DFT results

Crystal & Space group & Case & Functional & Remark & Result & observed \\
\hline
MgAlCH & P4/mmm, #123 & [110] axis strained uniaxially by -1.5% & RPBE & - & electronic density of states near the Fermi level (within about 0.2 eV) 0.114 states/eV per atom; energy relative to the unstrained structure 1.156 meV/atom; uniaxial stress (tension positive) -2.441 GPa & - \\
CoAuSn$_2$ & P$\bar{3}$m1, #164 & - & r²SCAN & - & electronic density of states near the Fermi level (within about 0.2 eV) 0.505 states/eV per atom; Fermi velocity averaged over the Fermi surface 6.768 10⁵ m/s & - \\
WSnSe$_4$ & P$\bar{6}$m2, #187 & +2.4% (0001) biaxial strain & rev-vdW-DF2 & - & electronic density of states near the Fermi level (within about 0.2 eV) 0.279 states/eV per atom; average in-plane normal stress (+ tensile, − compressive) 2.848 GPa & - \\
PbHgTe2 & R-3m & at 1 GPa & optB88-vdW & - & electronic density of states near the Fermi level (within about 0.2 eV) 0.365 states/eV per atom; Fermi velocity averaged over the Fermi surface 6.479 10⁵ m/s & - \\
GeSi$_2$C$_2$Sn & Cm, #8 & +1.5% [010] uniaxial strain, lateral dimensions fixed & optB88-vdW & - & electronic density of states near the Fermi level (within about 0.2 eV) 0.043 states/eV per atom & - \\
CoIr$_2$Si$_6$ & P$\bar{3}$m1, #164 & - & RPBE & - & electronic density of states near the Fermi level (within about 0.2 eV) 0.319 states/eV per atom & - \\
Co2Cu & I4/mcm & - & GGA-PBE & - & electronic density of states near the Fermi level (within about 0.2 eV) 1.127 states/eV per atom; spin polarisation in the vicinity of the Fermi level -71.17 %; maximum spin magnetic moment on a single atom 1.804 μB & - \\
PdCuSn$_8$ & C222, #21 & same cell size and shape as PdAuSn$_8$ & GGA-PBE & - & electronic density of states near the Fermi level (within about 0.2 eV) 0.424 states/eV per atom & - \\
CoNiSi$_4$ & R$\bar{3}$m, #166 & - & r²SCAN & - & electronic density of states near the Fermi level (within about 0.2 eV) 0.167 states/eV per atom & - \\
La2Ti3AuSi4 & P-4m2 & on the lattice of La2Mn3AuSi4 & r²SCAN & - & electronic density of states near the Fermi level (within about 0.2 eV) 0.802 states/eV per atom & - \\
rhombohedral elemental antimony & - & - & LDA & doubtful: the k-mesh, or the interpolation on it, may be too coarse & electronic density of states near the Fermi level (within about 0.2 eV) 0.076 states/eV per atom & - \\
GaPb & P6$_3$/mmc, #194 & - & GGA-PBE & - & electronic density of states near the Fermi level (within about 0.2 eV) 0.416 states/eV per atom; Fermi velocity averaged over the Fermi surface 9.619 10⁵ m/s & - \\
ZrTaNb$_2$N$_4$ & P3m1, #156 & +1.2% (0001) biaxial strain & GGA-PBE & - & electronic density of states near the Fermi level (within about 0.2 eV) 0.232 states/eV per atom & - \\
PdPt$_3$Ge$_2$Si$_2$ & Pm, #6 & - & GGA-PBE & - & electronic density of states near the Fermi level (within about 0.2 eV) 0.264 states/eV per atom & - \\
PtNi3 & Pmmm & +0.8% uniaxial strain along [010] & WC & - & electronic density of states near the Fermi level (within about 0.2 eV) 1.567 states/eV per atom; spin polarisation in the vicinity of the Fermi level -72.35 %; maximum spin magnetic moment on a single atom 0.700 μB & - \\
Ru$_3$Al & Fm$\bar{3}$m, #225 & same cell size and shape as Cu$_3$Al & PBE+SOC & - & electronic density of states near the Fermi level (within about 0.2 eV) 0.958 states/eV per atom; Fermi velocity averaged over the Fermi surface 2.071 10⁵ m/s & - \\
tetragonal AlO$_{6}$Sm$_{2}$Ti & P4/mmm & - & GGA-PBE & - & electronic density of states near the Fermi level (within about 0.2 eV) 1.480 states/eV per atom; spin polarisation in the vicinity of the Fermi level 98.90 %; maximum spin magnetic moment on a single atom 5.301 μB & - \\
zirconium(IV) carbide (ZrC) & Fm$\bar{3}$m, #225 & same cell size and shape as TiC & PBE+SOC & - & electronic density of states near the Fermi level (within about 0.2 eV) 0.125 states/eV per atom & - \\
Co$_2$HfSi$_2$ & I4/mmm, #139 & - & r²SCAN & - & electronic density of states near the Fermi level (within about 0.2 eV) 0.425 states/eV per atom & - \\
PbHgSSe & P4/mmm & - & WC & - & electronic density of states near the Fermi level (within about 0.2 eV) 0.304 states/eV per atom; Fermi velocity averaged over the Fermi surface 5.830 10⁵ m/s & - \\
CsCl-type CaTl & Pm$\bar{3}$m, #221 & - & LDA & - & electronic density of states near the Fermi level (within about 0.2 eV) 0.472 states/eV per atom; Fermi velocity averaged over the Fermi surface 8.994 10⁵ m/s & - \\
SnGe & P3m1, #156 & - & GGA-PBEsol & - & electronic density of states near the Fermi level (within about 0.2 eV) 0.120 states/eV per atom & - \\
lead ferrotantalate (Pb$_2$FeTaO$_6$) & P4/mmm, #123 & - & RPBE & - & electronic density of states near the Fermi level (within about 0.2 eV) 0.244 states/eV per atom; spin polarisation in the vicinity of the Fermi level -54.25 %; maximum spin magnetic moment on a single atom 3.663 μB & Pb2FeTaO6 (alloy, R3m): ordered moment 3.08 μB (for Fe, 10 K, neutron powder diffraction) \\
RbCuMnN$_2$ & P$\bar{4}$m2, #115 & - & SCAN & - & electronic density of states near the Fermi level (within about 0.2 eV) 0.325 states/eV per atom; spin polarisation in the vicinity of the Fermi level 99.99 %; maximum spin magnetic moment on a single atom 3.399 μB & - \\